Computed values

Crystal, Symmetry, Case, Method, Remark, Result, measured
Nd2Ti2O7, P21/c, -, r²SCAN, without LO-TO splitting, highest Γ-point phonon frequency 803 cm⁻¹, -
Be4MgS5, "Cmc21, no. 36", -, "r2SCAN, of the electrons alone", -, refractive index n 2.172; birefringence 0.022, -
MoVNaO6, "P21/m, no. 11", -, r²SCAN, -, net magnetization 0.00 μB per atom, -
langasite-type TaGa3Ca3Si2O14, -, -, "r2SCAN, of the electrons alone, at long wavelengths", -, refractive index n 1.810; birefringence 0.068, -
NiLi2N, "P6/mmm, no. 191", -, r2SCAN+rVV10, the magnetic order is undecided, net magnetization 0.02 μB per atom, -
CdZrB2O6, "R-3, no. 148", -, r²SCAN, without LO-TO splitting, highest Γ-point phonon frequency 1231 cm⁻¹, -
Cd2SbI, I-42d, carriers: electrons, "a model fitted to full electron-phonon transport (PBEsol, on bands fitted to HSE06's, with spin-orbit coupling)", -, "maximum n-type power factor (direction-averaged, from a model fitted to full matrix elements) 8.0 μW/(cm K²)", -
KBO2, "R-3c, no. 167", -, r2SCAN+rVV10, -, volume 13.8 A^3/atom, volume = 14.37 Å³/atom (diffraction)
BaBe2P2O8, "P21/c, no. 14", -, r²SCAN, -, net magnetization 0.00 μB per atom, -
AlNaSe2, "I4/mcm, no. 140", -, HSE06+D3, -, volume 21.2 A^3/atom, AlNaSe2 (C2/c): volume = 24.88 Å³/atom (diffraction)
SnK2P2, "Ibam, no. 72", "gap: HSE06, wavelength: 589, thickness: 500", "r2SCAN with independent particles and HSE06's gap, at 589 nm", -, real part of the refractive index at 589 nm (provided the direct gap exceeds the photon energy) 2.70; double refraction at 589 nm (if that is longer than the direct-gap wavelength) 0.381, -
HfSrS3, "Pnma, no. 62", -, r²SCAN, -, ion-clamped dielectric constant (r²SCAN) 6.53, -
La2O2Te, "I4/mmm, no. 139", temperature: 300, "Boltzmann equation in PET-MAD, on a structure that the potential relaxed and DFT didn't", -, "directionally averaged lattice contribution to the thermal conductivity at 300 K (MLFF + BTE) 9.12 W m-1 K-1; phonon thermal conductivity in the direction of highest conductivity at 300 K from Boltzmann transport calculations with an ML potential 11.04 W m-1 K-1; phonon thermal conductivity κ_ph in the direction where it is lowest, from the Boltzmann equation with an ML potential at 300 K 5.28 W m-1 K-1; max/min LTC anisotropy at 300 K (MLIP-BTE) 2.09; κ_L,avg (300 K, isotopically pure, BTE, MLIP) 9.30 W m-1 K-1; MLIP-BTE average phonon linewidth normalized by frequency at 300 K 1.4 %", -
Ag3MgY4, "Im-3m, no. 229", -, PBEsol with the coupling to phonons, -, electronic specific heat coefficient γ 23.22 mJ/(mol K²), -
InZnMg2, "Fm-3m, no. 225", -, r²SCAN, -, calculated density 4.74 g/cm3; energy relative to competing phases 81 meV/atom; cohesive energy of the solid 1.88 eV atom⁻¹; electronic density of states at the Fermi level N(E_F) 0.34 per eV per atom, -
CsSrF3, R-3, -, r²SCAN, -, calculated density 3.87 g/cm3; cohesive energy of the solid 4.64 eV atom⁻¹, -
Pm2AuZn, P4/mmm, -, "PBEsol, harmonic", -, zinc mean force constant ⟨F⟩ calculated with PBEsol 47 N/m, -
BaSnB2O6, "R-3, no. 148", temperature: 300, Boltzmann equation in PET-OMat (on a structure that the potential relaxed and DFT didn't), -, cutoff MFP giving half of the total lattice thermal conductivity at 300 K by the BTE with a machine-learned force field 20.1 nm, -
SrBaNH, "R-3m, no. 166", -, DD-r2SCANH with spin-orbit coupling, -, energy by which the lowest direct gap exceeds the band gap with the DD-r2SCANH functional 0.03 eV, -
Re2TiHf, "Fm-3m, no. 225", -, "PET-OMAD, Reuss's bound at 300 K (on a structure that the potential relaxed and DFT didn't)", -, Reuss bulk modulus at 300 K from a machine-learning interatomic potential 205 GPa, -
Si2Cl3F, Cm, -, "r2SCAN+rVV10 with independent particles and HSE06's gap, at 589 nm", -, double refraction at 589 nm (if that is longer than the direct-gap wavelength) 0.449; real part of the refractive index at 589 nm (provided the direct gap exceeds the photon energy) 1.93, -
Pt2NiZr, "P4/mmm, no. 123", -, r²SCAN, -, heat of formation -0.91 eV atom⁻¹, -
MoTeS, "P63mc, no. 186", -, HSE06+D3, -, net magnetization 0.00 μB per atom, -
CeLi2P2, "P-3m1, no. 164", -, r2SCAN+rVV10, -, heat of formation -1.13 eV atom⁻¹, -